DFT results

We ran HSE on B7N3P3As (Imm2, orthorhombic) and found that its calculated band gap Eg is 1.2 eV.
When HfCs2ClBr5 (I4mm, tetragonal) is calculated with DD-RSH-CAM, the calculated band gap Eg is 5.9 eV.
When ilmenite-type ZnSnO3 (R-3) (+1.5% shear strain between [11-20] and [0001]) is calculated with HSE, the calculated band gap Eg is 3.3 eV. As measured, unstrained ZnSnO3 (R-3) has an optical gap of 3.7 eV (at an unstated temperature, by optical absorption).
When intermetallic Fe2Co7Pt3 (Cm, monoclinic) (under biaxial strain of -2% in the (001) plane) is calculated with HSE, the calculated band gap Eg is 0.0 eV.